1. GeMoSiZr (#47): PBE density of electronic states g(E) within roughly 0.2 eV on either side of the Fermi level 0.576 states/eV per atom, Fermi velocity averaged over the Fermi surface 5.280 10⁵ m/s
2. ZrTi3O8 (C222), +1.2% biaxial strain in the (100) plane: GFN1-xTB (tight binding) (remark: doubtful) direction-averaged hole mass mh (harmonic mean) 3.565 m_0
3. InGa2BP4 (P3m1), P3m1 order with 30% unlike pairs: GFN1-xTB (tight binding) V/N 20.6 Å3/atom
4. Au3RbSe2 (#164), +3.6% (0001) biaxial strain: PBEsol length of lattice vector a 6.229 angstrom, lattice parameter c 5.090 angstrom, density 8.099 g/cm3, ⟨dNN⟩ 2.657 angstrom, distance from selenium to the closest atom in its first coordination shell 2.447 angstrom, longest Se bond length in the first coordination shell 2.447 angstrom [experiment: unstrained Au3RbSe2 (P-3m1): a = 6.112, c = 5.224 Å (diffraction)]
5. CdRbSb (#129): vdW-DF-cx elastic tensor component C44 9.40 GPa, νH 0.274, longitudinal acoustic velocity (polycrystalline average) 2.859 km s⁻¹, transverse sound velocity vt of the polycrystalline aggregate 1.595 km s⁻¹, Debye temperature (elastic) 163.7 K
6. Ge2S2TeSe, sheet, +0.8% biaxial strain in its plane: LDA (remark: doubtful) vacuum work function 5.12 eV
7. HfSi8TaTiV (#8): MACE-MPA-0 (machine-learned potential) V/N 14.6 Å3/atom
8. HfHg6Mg (#187), -1.5% axial strain in the [0001] direction: PBE V/N 22.3 Å3/atom